Simulation summary

Calculations on pyrite-type RhSe2 (Pa-3) with r2SCAN+rVV10 yield a heat of formation of -0.48 eV/atom. Measurements on CoGa3 (P42/mnm) find a formation enthalpy of -118 kJ/mol, or -0.305 eV per atom (give or take 0.023, by high-temperature direct synthesis calorimetry). Calculations on CoGa3 (P42/mnm) with PET-OMat (a learned potential that was trained on PBE), at its own relaxed structure and not DFT's yield a heat of formation of -0.26 eV/atom. Experimentally, InCl (P213) has a formation enthalpy of -186.2 kJ/mol, or -0.9649 eV/atom (298.15 K). Calculations on alpha-indium(I) chloride (P213) with revPBE+D3 yield a heat of formation of -0.92 eV/atom. As measured, BaTe (Fm-3m) has a formation enthalpy of -269.6 kJ/mol, or -1.397 eV/atom. Calculations on NaCl-type barium telluride with optB86b-vdW yield a heat of formation of -1.85 eV/atom. When BeS (F-43m) is measured, the formation enthalpy is -56 kcal/mol (zincblende, 298.15 K, solution calorimetry). Calculations on zinc-blende beryllium sulfide (F-43m) with r2SCAN+D3 yield a heat of formation of -1.22 eV/atom. Experiment gives NbNi3 (Pmmn) a formation enthalpy of -130 kJ/mol (give or take 0.049, by calorimetry). Calculations on NbNi3 (Pmmn) with rVV10 yield a heat of formation of -0.31 eV/atom. Experiment gives CoCO3 (R-3c) a formation enthalpy of -713 kJ/mol (298 K). Calculations on calcite-type cobalt carbonate with PBE0 yield a heat of formation of -1.54 eV/atom. Experiment gives TaB2 (P6/mmm) a formation enthalpy of -209.2 kJ/mol (298 K). Calculations on hexagonal tantalum diboride with DFT-PBE yield a heat of formation of -0.65 eV/atom.